Task: estimate the DFT (PBEsol) result for C15 YFe$_2$ (No. 227).
Answer: unit-cell parameter a 7.123 angstrom
As measured, it has a = 7.36 Å.

Q: What does r²SCANh give for La2Zr2O7 (Fd-3m)?
A: The K$_0$ is 174 GPa.
Experiment gives La2Zr2O7 (Fd-3m) a bulk modulus of 168 GPa (powder, synchrotron XRD in a diamond anvil cell).